1. CsCl-type TiOs: r2SCAN shear modulus 147 GPa, Young's modulus 372 GPa
2. Sm2(CN2)3 (R-3c, rhombohedral): r²SCAN+rVV10 shear modulus 17 GPa, Young's modulus 48 GPa
3. (11-2) La2RhAu surface (P2_1/m, monoclinic): r2SCAN surface energy 0.82 J/m²
4. CuGaTeSe (Cc): DD-r²SCANH with spin-orbit coupling calculated band gap 1.08 eV [measured: CuGaTeSe (I-42d): band gap 1.5 eV (film, optical transmittance and reflectance)]